Simulation summary

[r2SCAN] B3 BeSe: average volume per atom = 17.2 Å³/atom
[rev-vdW-DF2] epsilon-CoSi: bulk modulus = 222 GPa [measured: bulk modulus = 207 GPa]
[r2SCAN+D3] cubic F3KMn: bulk modulus = 71 GPa [measured: bulk modulus = 64.9 GPa (adiabatic)]
[AM05] B6Sr (space group No. 221): calculated band-gap energy = 0.00 eV [measured: band gap = 1.15 eV (cubic hexaboride, single crystal, ARPES)]
[r2SCAN] K2Mo3O10 (space group No. 15): cohesive energy = 5.34 eV/atom
[r2SCAN+rVV10] half-Heusler MnPtSn (space group No. 216): μ_spin(Mn) = 4.05 μ_B [measured: ordered moment = 3.52 μB (cubic half-Heusler, for Mn, 2 K, powder neutron diffraction)]
[PBE0] BrLaO (space group No. 129): average volume per atom = 23.3 Å³/atom [measured: volume = 21.31 Å³/atom (diffraction)]
[B3LYP] alpha-As2BaZn2: calculated minimum direct band gap = 1.28 eV